Computed values

According to MS2, ScPb2NbO6 (space group Pmm2, No. 25) has a cell volume per atom of 13.8 A^3/atom. At the DFT-PBE level, BN (space group F-43m) (remark: without LO-TO splitting) shows a top zone-centre optical mode of 1026 cm-1. As measured, it has a highest zone-centre phonon of 1056 cm⁻¹ (zinc blende (cubic), Raman scattering).